First-principles data

| Formula | Space group | System | Method | Remark | Result | expt. |
|---|---|---|---|---|---|---|
| monoclinic HfTi4Mn | C2/m | -3.6% biaxial strain in the (001) plane | GGA-PBEsol | - | density of states within about 0.2 eV of the Fermi level 0.914 states/eV per atom; energy relative to the unstrained cell 35.57 meV/atom; mean in-plane stress, positive in tension -9.899 GPa | - |
| rhombohedral Sb | R-3m | +0.5% biaxial strain in the (11-20) plane | HSE12 | without LO-TO splitting | highest zone-center phonon frequency 174 cm-1 | unstrained Sb (R-3m): highest zone-centre phonon 150.8 cm⁻¹ (single crystal, 290 K, femtosecond pump-probe reflectivity) |